PBEsol predicts that SnIn₂Pd₆Sb [No. 187] has a density of states within about 0.2 eV of the Fermi energy of 0.446 states/eV per atom. HSE12s+SOC predicts that Ir₄ScMg [No. 216] (+1% axial strain in the [111] direction) has a density of states within about 0.2 eV of the Fermi energy of 0.703 states/eV per atom. HSE06 gives Al₂InC [No. 194] (under an applied pressure of 4 GPa) a density of states within about 0.2 eV of the Fermi energy of 0.114 states/eV per atom. rev-vdW-DF2 predicts that YInI [P-3m1] has a density of states within about 0.2 eV of the Fermi energy of 0.144 states/eV per atom. LDA (VWN) gives AgAu₃ [No. 25] (remark: doubtful) a density of states within about 0.2 eV of the Fermi energy of 0.324 states/eV per atom. r2SCAN gives La2Ir3RhGe4 [P-4m2] (at 20 GPa) (remark: doubtful: the k-mesh, or the interpolation on it, may be too coarse) a density of states within about 0.2 eV of the Fermi energy of 0.496 states/eV per atom. r2SCAN predicts that Nb2Pd [P4/nmm] has a density of states within about 0.2 eV of the Fermi energy of 0.805 states/eV per atom. WC predicts that ZnV₃ [No. 221] (in the V₃Ag lattice) has a density of states within about 0.2 eV of the Fermi energy of 1.423 states/eV per atom, an average band velocity magnitude at EF of 2.334 10⁵ m/s, a spin polarization around the Fermi energy of -6.41 % and a maximum local spin moment of 0.305 μ_B. vdW-DF-C09 gives BiInAu₂ [No. 123] (-0.75% axial strain in the [100] direction) a density of states within about 0.2 eV of the Fermi energy of 0.435 states/eV per atom and an average band velocity magnitude at EF of 9.913 10⁵ m/s. HSE06 gives B2 TiAu [Pm-3m] a density of states within about 0.2 eV of the Fermi energy of 0.454 states/eV per atom, a spin polarization around the Fermi energy of 7.28 % and a maximum local spin moment of 1.007 μ_B. Measurements on TiAu (orthorhombic Pmma) find an ordered moment of 0.15 μB (for Ti, neutron diffraction). PBEsol gives Pt4Cu3 [R3] (-1.5% uniaxial strain along [1-100]) a density of states within about 0.2 eV of the Fermi energy of 0.805 states/eV per atom, a strain energy per atom of 2.231 meV atom⁻¹ and a uniaxial tensile stress (negative in compression) of -3.187 GPa. LDA predicts that Mg₂Si₃ [No. 58] (remark: doubtful) has a density of states within about 0.2 eV of the Fermi energy of 0.432 states/eV per atom. PBEsol gives MnLiTl₂H₆ [No. 164] (in the Cs₂LiMnH₆ lattice) a density of states within about 0.2 eV of the Fermi energy of 0.383 states/eV per atom, a spin polarization around the Fermi energy of -82.07 %, a maximum local spin moment of 2.278 μ_B and an orbital contribution to the magnetic moment of the most magnetic element of 0.006 μ_B. vdW-DF2 gives Al₅Cu₂NiPt₂ [No. 8] a density of states within about 0.2 eV of the Fermi energy of 0.279 states/eV per atom. optPBE-vdW gives Cr₂La₂C₃ [No. 12] (in the La₂Mo₂C₃ lattice) a density of states within about 0.2 eV of the Fermi energy of 0.892 states/eV per atom. PBEsol predicts that Cu₄CdS₅ [No. 82] has a density of states within about 0.2 eV of the Fermi energy of 0.715 states/eV per atom. TPSS predicts that AlNiMoTa [No. 216] (-0.75% axial strain in the [001] direction) has a density of states within about 0.2 eV of the Fermi energy of 0.467 states/eV per atom, an average band velocity magnitude at EF of 2.285 10⁵ m/s, a strain energy per atom of 0.539 meV atom⁻¹ and a uniaxial tensile stress (negative in compression) of -1.500 GPa. PBEsol+SOC gives Fe2Al3 [P-3m1] (remark: not the ground state) a density of states within about 0.2 eV of the Fermi energy of 0.899 states/eV per atom, a maximum local spin moment of 1.681 μ_B and a maximum on-site orbital magnetic moment (absolute value) of 0.073 μ_B. optPBE-vdW predicts that In₃PtZr₄ [No. 123] has a density of states within about 0.2 eV of the Fermi energy of 0.729 states/eV per atom. PBEsol predicts that V3Au [Pm-3m] has a density of states within about 0.2 eV of the Fermi energy of 1.661 states/eV per atom and an average band velocity magnitude at EF of 2.578 10⁵ m/s. MS0 predicts that Cs2LiVI6 [P-3m1] (+3% uniaxial strain along [0001]) has a density of states within about 0.2 eV of the Fermi energy of 0.515 states/eV per atom, a spin polarization around the Fermi energy of 99.97 % and a maximum local spin moment of 2.025 μ_B. MS2 predicts that NaGaBi [C2/m] has a density of states within about 0.2 eV of the Fermi energy of 0.119 states/eV per atom. r2SCAN gives Pd6BiAs [R-3m] a density of states within about 0.2 eV of the Fermi energy of 0.599 states/eV per atom. mBEEF predicts that GaNiHf₄N₂ [No. 187] has a density of states within about 0.2 eV of the Fermi energy of 0.583 states/eV per atom.